Calculations on platinum disulfide [R-3m] (at 4 GPa) with rev-vdW-DF2 yield a cell volume per atom of 20.2 Å3/atom. Experiment gives PtS2 (P-3m1) at ambient pressure a volume of 18.26 Å³/atom (diffraction).

Calculations on Lu3AlO6 [Cmc21] with r²SCAN yield a cell volume per atom of 12.4 Å3/atom.

Calculations on Pt4MgGa5 [Cm] with CHGNet 0.3.0 (machine-learned potential) yield a cell volume per atom of 17.2 Å3/atom.

With HSE06, we obtain for NiCo6Al [P4/mmm] a cell volume per atom of 11.8 Å3/atom.